Relaxed structures from a DFT study of interstitial Co in HfO2 (Pca21)

They can include metastable forms and reference structures, such as a clean host or a free molecule. Learned potentials proposed many of the starting structures, and made any amorphous part.

A periodic cell (CoHf32O64, charge -2, net moment 1 μB), relaxed in DD-RSH-CAM:
97
Lattice="10.4923 0 0 5.2462 -10.0601 0 5.2462 0 -10.1175" pbc="T T T"
Hf 16.029 -8.902 -10.092
Hf 18.529 -6.2 -10.074
Hf 15.898 -3.866 -10.097
Hf 10.603 -3.802 -10.08
Hf 13.318 -1.156 -10.11
Hf 7.975 -1.121 -10.081
Hf 10.866 -8.864 -10.015
Hf 13.204 -6.138 -9.981
O 14.58 -9.917 -8.884
O 19.767 -9.866 -8.869
O 11.932 -0.179 -8.859
O 11.812 -5.213 -8.783
O 17.12 -5.226 -8.825
O 9.237 -4.822 -8.816
O 14.485 -4.799 -8.822
O 6.526 -0.401 -8.747
O 16.427 -7.892 -8.292
O 8.53 -7.161 -8.252
O 5.906 -2.927 -8.262
O 11.2 -2.851 -8.288
O 8.57 -2.192 -8.29
O 13.803 -2.173 -8.278
O 11.082 -7.93 -8.124
O 13.761 -6.996 -8.005
Hf 18.224 -8.893 -7.587
Hf 12.899 -8.833 -7.639
Hf 7.662 -3.848 -7.558
Hf 5.047 -1.188 -7.558
Hf 10.308 -1.193 -7.575
Hf 10.279 -6.177 -7.525
Hf 15.555 -6.182 -7.536
Hf 12.935 -3.866 -7.541
O 14.317 -9.884 -6.372
O 11.717 -0.207 -6.37
O 9.078 -9.889 -6.33
O 6.451 -5.215 -6.262
O 11.689 -5.203 -6.275
O 9.056 -4.841 -6.288
O 14.335 -4.803 -6.252
O 6.446 -0.167 -6.286
O 7.175 -7.912 -5.803
O 7.144 -2.851 -5.767
O 12.391 -2.862 -5.768
O 9.778 -2.173 -5.767
O 12.41 -7.879 -5.679
O 9.774 -7.189 -5.749
O 15.055 -7.187 -5.742
O 4.537 -2.192 -5.73
Hf 15.881 -8.917 -5.143
Hf 8.012 -1.158 -5.076
Hf 13.296 -1.197 -5.065
Hf 10.675 -8.864 -5.04
Hf 8.025 -6.219 -5.03
Hf 13.328 -6.217 -4.996
Hf 5.409 -3.876 -4.976
Hf 10.653 -3.858 -5.01
O 11.859 -0.233 -3.86
O 9.267 -9.91 -3.836
O 14.506 -9.886 -3.841
O 11.928 -5.219 -3.756
O 9.302 -4.877 -3.771
O 6.648 -0.191 -3.782
O 6.714 -5.218 -3.723
O 14.586 -4.898 -3.718
O 5.92 -7.912 -3.447
O 8.624 -7.264 -3.318
O 3.323 -2.205 -3.262
O 8.56 -2.192 -3.273
O 11.194 -7.904 -3.201
O 13.855 -7.219 -3.178
O 11.192 -2.877 -3.233
O 5.957 -2.845 -3.222
Hf 7.618 -8.898 -2.658
Hf 12.961 -8.907 -2.53
Hf 10.292 -6.223 -2.491
Hf 12.954 -3.876 -2.479
Hf 7.693 -3.841 -2.459
Hf 5.053 -1.17 -2.523
Hf 10.289 -1.181 -2.542
Hf 5.183 -6.334 -2.378
O 9.079 -9.87 -1.346
O 14.296 -9.929 -1.322
O 6.892 -7.527 -1.253
O 9.079 -4.871 -1.254
O 1.175 -0.201 -1.336
O 6.467 -0.203 -1.266
O 11.682 -5.249 -1.233
O 6.389 -5.07 -1.209
O 3.804 -4.864 -1.214
O 12.427 -7.889 -0.713
O 9.732 -7.245 -0.663
O 1.869 -2.867 -0.717
O 7.144 -2.818 -0.681
O 4.495 -2.159 -0.74
O 9.763 -2.203 -0.733
O 4.52 -7.209 -0.599
Co 8.243 -8.564 -0.096

A periodic cell (CoHf32O64, charge -3), relaxed in HSE06 with forces of up to 0.21 eV/Å left:
97
Lattice="10.4923 0 0 5.2462 -10.0601 0 5.2462 0 -10.1175" pbc="T T T"
Hf 10.89 -8.861 -10.05
Hf 18.497 -6.22 -10.087
Hf 10.586 -3.816 -10.087
Hf 15.9 -3.842 -10.109
Hf 8.012 -1.08 -10.078
Hf 13.296 -1.129 -10.114
Hf 15.886 -8.911 -10.015
Hf 13.219 -6.146 -10.003
O 19.775 -9.854 -8.876
O 11.804 -5.234 -8.796
O 17.098 -5.248 -8.823
O 9.23 -4.847 -8.819
O 14.483 -4.777 -8.829
O 6.536 -0.395 -8.786
O 11.939 -0.205 -8.827
O 9.398 -0.066 -8.792
O 11.204 -2.908 -8.279
O 8.571 -2.251 -8.26
O 13.795 -2.163 -8.261
O 11.145 -7.935 -8.17
O 16.368 -7.915 -8.231
O 8.52 -7.171 -8.241
O 5.896 -2.937 -8.242
O 13.73 -6.941 -7.979
Hf 13.009 -8.844 -7.778
Hf 18.218 -8.91 -7.597
Hf 7.666 -3.869 -7.558
Hf 12.946 -3.884 -7.554
Hf 5.056 -1.181 -7.575
Hf 10.292 -6.195 -7.549
Hf 15.553 -6.161 -7.531
Hf 10.364 -1.269 -7.509
O 14.34 -9.872 -6.367
O 9.103 -9.875 -6.345
O 6.458 -5.231 -6.255
O 11.709 -5.225 -6.282
O 9.08 -4.842 -6.293
O 14.352 -4.787 -6.252
O 6.479 -0.196 -6.315
O 11.753 -0.221 -6.341
O 7.192 -7.922 -5.794
O 9.791 -7.189 -5.755
O 12.391 -2.858 -5.771
O 12.439 -7.901 -5.683
O 15.066 -7.172 -5.73
O 7.164 -2.87 -5.739
O 4.556 -2.173 -5.721
O 9.782 -2.177 -5.701
Hf 10.706 -8.875 -5.081
Hf 15.883 -8.922 -5.146
Hf 13.307 -1.182 -5.065
Hf 8.012 -1.138 -5.082
Hf 8.029 -6.22 -5.034
Hf 13.327 -6.231 -5.008
Hf 5.415 -3.871 -4.973
Hf 10.671 -3.881 -5.006
O 9.271 -9.886 -3.847
O 14.495 -9.871 -3.839
O 11.934 -5.216 -3.763
O 9.297 -4.86 -3.776
O 11.845 -0.255 -3.848
O 6.638 -0.192 -3.784
O 6.708 -5.22 -3.726
O 14.58 -4.886 -3.716
O 16.389 -7.91 -3.459
O 8.602 -7.228 -3.301
O 3.315 -2.192 -3.263
O 11.182 -7.893 -3.233
O 13.832 -7.207 -3.159
O 11.18 -2.892 -3.207
O 5.941 -2.843 -3.211
O 8.539 -2.166 -3.241
Hf 7.614 -8.879 -2.636
Hf 10.283 -1.17 -2.552
Hf 12.919 -8.89 -2.497
Hf 10.301 -6.215 -2.505
Hf 12.963 -3.865 -2.476
Hf 7.686 -3.832 -2.465
Hf 5.054 -1.149 -2.524
Hf 5.166 -6.344 -2.372
O 9.065 -9.897 -1.34
O 14.299 -9.903 -1.318
O 6.776 -7.5 -1.261
O 9.081 -4.827 -1.26
O 1.174 -0.209 -1.332
O 6.444 -0.207 -1.253
O 11.683 -5.225 -1.242
O 6.381 -5.057 -1.222
O 3.797 -4.873 -1.214
O 4.495 -2.179 -0.752
O 12.374 -7.884 -0.704
O 9.753 -7.182 -0.708
O 1.892 -2.854 -0.69
O 7.148 -2.821 -0.661
O 9.771 -2.173 -0.712
O 4.472 -7.222 -0.581
Co 8.252 -8.417 -0.282

A periodic cell (CoHf32O64, charge -3), relaxed in DD-RSH-CAM with forces of up to 0.13 eV/Å left:
97
Lattice="10.4923 0 0 5.2462 -10.0601 0 5.2462 0 -10.1175" pbc="T T T"
Hf 18.501 -6.228 -10.078
Hf 10.588 -3.812 -10.08
Hf 15.897 -3.843 -10.102
Hf 8.001 -1.081 -10.077
Hf 13.294 -1.138 -10.105
Hf 10.89 -8.871 -10.05
Hf 15.896 -8.906 -10.012
Hf 13.223 -6.159 -9.986
O 19.781 -9.868 -8.872
O 11.815 -5.22 -8.791
O 17.11 -5.239 -8.819
O 9.241 -4.855 -8.818
O 14.493 -4.784 -8.822
O 6.536 -0.39 -8.769
O 11.943 -0.191 -8.829
O 9.383 -0.047 -8.798
O 5.907 -2.929 -8.257
O 11.209 -2.89 -8.286
O 8.576 -2.254 -8.273
O 13.803 -2.171 -8.27
O 11.173 -7.916 -8.2
O 16.382 -7.903 -8.24
O 8.535 -7.18 -8.247
O 13.747 -6.935 -7.971
Hf 13.018 -8.831 -7.765
Hf 18.219 -8.905 -7.591
Hf 7.667 -3.862 -7.553
Hf 5.059 -1.186 -7.567
Hf 10.299 -6.195 -7.545
Hf 15.557 -6.161 -7.519
Hf 12.948 -3.877 -7.547
Hf 10.35 -1.262 -7.515
O 14.333 -9.88 -6.363
O 9.092 -9.885 -6.34
O 11.698 -5.211 -6.279
O 9.072 -4.852 -6.295
O 6.467 -0.18 -6.306
O 11.738 -0.21 -6.343
O 6.453 -5.217 -6.249
O 14.343 -4.793 -6.245
O 7.182 -7.913 -5.802
O 9.784 -7.198 -5.766
O 7.151 -2.858 -5.754
O 12.382 -2.848 -5.781
O 12.427 -7.888 -5.69
O 15.062 -7.178 -5.728
O 4.542 -2.181 -5.729
O 9.771 -2.182 -5.719
Hf 10.704 -8.87 -5.068
Hf 15.881 -8.918 -5.137
Hf 13.301 -1.186 -5.057
Hf 8.005 -1.14 -5.076
Hf 8.026 -6.221 -5.033
Hf 13.33 -6.232 -4.999
Hf 5.41 -3.868 -4.965
Hf 10.667 -3.872 -5.004
O 9.273 -9.896 -3.841
O 14.502 -9.884 -3.839
O 11.938 -5.209 -3.76
O 9.306 -4.872 -3.779
O 6.643 -0.181 -3.778
O 11.852 -0.243 -3.844
O 6.721 -5.208 -3.727
O 14.584 -4.891 -3.714
O 5.914 -7.904 -3.458
O 8.605 -7.238 -3.31
O 3.32 -2.201 -3.27
O 8.545 -2.179 -3.256
O 11.189 -7.885 -3.235
O 13.84 -7.219 -3.166
O 11.187 -2.886 -3.22
O 5.948 -2.835 -3.221
Hf 7.612 -8.873 -2.631
Hf 10.279 -1.179 -2.55
Hf 12.921 -8.891 -2.49
Hf 10.301 -6.212 -2.501
Hf 12.964 -3.863 -2.468
Hf 7.685 -3.83 -2.456
Hf 5.052 -1.154 -2.514
Hf 5.166 -6.352 -2.356
O 9.058 -9.91 -1.334
O 14.281 -9.929 -1.323
O 9.071 -4.845 -1.261
O 1.162 -0.208 -1.335
O 6.773 -7.505 -1.246
O 11.675 -5.221 -1.238
O 6.37 -5.052 -1.223
O 3.788 -4.886 -1.209
O 6.434 -0.196 -1.249
O 4.485 -2.19 -0.758
O 12.37 -7.88 -0.711
O 9.749 -7.197 -0.726
O 1.88 -2.851 -0.701
O 7.139 -2.814 -0.671
O 9.759 -2.19 -0.724
O 4.465 -7.235 -0.593
Co 8.314 -8.427 -0.308

A periodic cell (CoHf32O64, charge -3), relaxed in DD-RSH-CAM:
97
Lattice="10.4923 0 0 5.2462 -10.0601 0 5.2462 0 -10.1175" pbc="T T T"
Hf 18.505 -6.213 -10.085
Hf 10.591 -3.811 -10.081
Hf 15.901 -3.837 -10.105
Hf 8.009 -1.09 -10.062
Hf 13.29 -1.135 -10.106
Hf 10.856 -8.865 -10.032
Hf 15.943 -8.9 -9.995
Hf 13.217 -6.096 -10.006
O 19.769 -9.865 -8.871
O 11.805 -5.223 -8.79
O 17.107 -5.241 -8.825
O 9.238 -4.852 -8.82
O 14.489 -4.779 -8.826
O 6.526 -0.407 -8.768
O 11.941 -0.215 -8.809
O 9.383 -0.059 -8.791
O 8.531 -7.182 -8.259
O 5.905 -2.936 -8.251
O 11.208 -2.895 -8.29
O 8.578 -2.264 -8.272
O 13.803 -2.176 -8.271
O 11.13 -7.939 -8.161
O 16.404 -7.9 -8.235
O 13.742 -6.954 -7.996
Hf 12.989 -8.845 -7.737
Hf 18.222 -8.908 -7.584
Hf 7.664 -3.87 -7.552
Hf 5.055 -1.191 -7.568
Hf 10.29 -6.198 -7.542
Hf 15.546 -6.166 -7.532
Hf 12.941 -3.879 -7.548
Hf 10.354 -1.264 -7.514
O 14.331 -9.886 -6.354
O 9.093 -9.892 -6.34
O 6.448 -5.227 -6.253
O 11.695 -5.215 -6.279
O 9.067 -4.855 -6.293
O 6.468 -0.188 -6.302
O 11.736 -0.211 -6.335
O 14.339 -4.799 -6.248
O 7.187 -7.92 -5.793
O 9.778 -7.201 -5.766
O 7.153 -2.863 -5.75
O 12.383 -2.854 -5.781
O 12.428 -7.888 -5.693
O 15.058 -7.184 -5.743
O 4.542 -2.191 -5.731
O 9.772 -2.191 -5.716
Hf 10.704 -8.87 -5.071
Hf 15.876 -8.921 -5.143
Hf 13.305 -1.194 -5.063
Hf 8.01 -1.147 -5.072
Hf 8.029 -6.223 -5.029
Hf 13.328 -6.231 -5
Hf 5.413 -3.874 -4.968
Hf 10.665 -3.878 -4.998
O 9.271 -9.896 -3.849
O 14.507 -9.884 -3.832
O 11.947 -5.203 -3.762
O 9.306 -4.876 -3.777
O 6.644 -0.181 -3.781
O 11.857 -0.241 -3.848
O 6.72 -5.209 -3.727
O 14.591 -4.894 -3.716
O 16.404 -7.904 -3.465
O 8.61 -7.25 -3.315
O 3.322 -2.199 -3.272
O 11.192 -7.885 -3.245
O 13.852 -7.221 -3.179
O 11.187 -2.876 -3.221
O 5.95 -2.832 -3.223
O 8.55 -2.175 -3.249
Hf 7.61 -8.891 -2.664
Hf 12.923 -8.887 -2.498
Hf 10.3 -6.222 -2.484
Hf 12.962 -3.86 -2.471
Hf 7.685 -3.825 -2.462
Hf 10.285 -1.171 -2.536
Hf 5.055 -1.145 -2.512
Hf 5.175 -6.347 -2.37
O 9.049 -9.894 -1.359
O 14.286 -9.912 -1.314
O 6.815 -7.517 -1.27
O 9.085 -4.811 -1.267
O 1.171 -0.185 -1.331
O 6.446 -0.202 -1.251
O 11.683 -5.207 -1.241
O 6.38 -5.058 -1.221
O 3.796 -4.874 -1.214
O 4.491 -2.18 -0.757
O 12.377 -7.847 -0.745
O 9.741 -7.165 -0.721
O 1.879 -2.844 -0.705
O 7.141 -2.814 -0.675
O 9.766 -2.171 -0.715
O 4.485 -7.219 -0.6
Co 8.241 -8.455 -0.227

A periodic cell (CoHf32O64, charge -2, atomic moments summing to 1 μB), relaxed in r2SCAN:
97
Lattice="10.4923 0 0 5.2462 -10.0601 0 5.2462 0 -10.1175" pbc="T T T"
Hf 15.902 -8.905 -10.115
Hf 18.561 -6.217 -10.091
Hf 15.902 -3.874 -10.072
Hf 13.309 -1.17 -10.116
Hf 13.201 -6.322 -9.977
Hf 10.674 -3.843 -10.048
O 14.548 -9.911 -8.905
O 19.774 -9.9 -8.92
O 6.692 -0.214 -8.913
O 11.896 -0.208 -8.854
O 11.488 -7.525 -8.804
O 17.182 -5.246 -8.822
O 11.983 -5.072 -8.805
O 9.298 -4.865 -8.835
O 14.568 -4.862 -8.803
O 16.437 -7.891 -8.296
O 8.617 -7.234 -8.268
O 5.983 -2.868 -8.287
O 11.209 -2.821 -8.253
O 8.591 -2.196 -8.308
O 13.859 -2.17 -8.317
O 13.858 -7.213 -8.19
Co 10.138 -8.523 -7.754
Hf 18.103 -8.905 -7.554
Hf 15.579 -6.206 -7.552
Hf 7.708 -3.861 -7.57
Hf 5.129 -1.119 -7.563
Hf 10.29 -1.147 -7.586
Hf 12.741 -8.86 -7.507
Hf 13 -3.809 -7.55
Hf 10.382 -6.166 -7.448
O 9.038 -9.935 -6.335
O 14.331 -9.854 -6.341
O 6.489 -5.236 -6.294
O 11.78 -5.224 -6.258
O 9.12 -4.793 -6.293
O 14.368 -4.821 -6.288
O 11.684 -0.195 -6.326
O 6.583 -0.39 -6.242
O 7.191 -7.899 -5.751
O 4.555 -2.194 -5.753
O 15.08 -7.164 -5.718
O 7.213 -2.925 -5.724
O 12.416 -2.866 -5.738
O 9.811 -2.167 -5.74
O 12.501 -7.912 -5.635
O 9.832 -7.018 -5.5
Hf 10.697 -8.851 -5.146
Hf 15.883 -8.897 -5.065
Hf 8.049 -6.181 -5.004
Hf 13.328 -6.177 -5.006
Hf 5.453 -3.851 -5.031
Hf 10.674 -3.866 -5.015
Hf 8.07 -1.186 -5.037
Hf 13.296 -1.198 -5.038
O 9.289 -9.872 -3.841
O 14.525 -9.877 -3.805
O 14.547 -4.834 -3.761
O 6.664 -0.175 -3.773
O 11.884 -0.213 -3.833
O 6.661 -5.222 -3.732
O 11.917 -5.214 -3.749
O 9.273 -4.801 -3.728
O 5.934 -7.911 -3.267
O 11.189 -7.88 -3.166
O 8.548 -7.184 -3.204
O 13.825 -7.188 -3.217
O 5.961 -2.854 -3.227
O 11.208 -2.863 -3.225
O 3.33 -2.17 -3.22
O 8.569 -2.185 -3.195
Hf 7.72 -8.916 -2.607
Hf 12.922 -8.868 -2.522
Hf 5.086 -6.218 -2.503
Hf 10.281 -6.219 -2.475
Hf 7.7 -3.874 -2.452
Hf 12.946 -3.86 -2.483
Hf 5.098 -1.152 -2.549
Hf 10.309 -1.187 -2.536
O 9.102 -9.876 -1.311
O 14.334 -9.896 -1.307
O 1.257 -0.249 -1.319
O 6.468 -0.198 -1.257
O 6.404 -5.228 -1.195
O 11.679 -5.227 -1.229
O 3.814 -4.861 -1.241
O 9.02 -4.888 -1.189
O 7.208 -7.915 -0.897
O 4.507 -7.247 -0.77
O 12.418 -7.901 -0.679
O 1.932 -2.885 -0.686
O 7.167 -2.85 -0.685
O 4.565 -2.183 -0.728
O 9.8 -2.2 -0.724
O 9.769 -7.212 -0.647
Hf 5.492 -8.895 -0.108
Hf 2.829 -1.177 -0.019
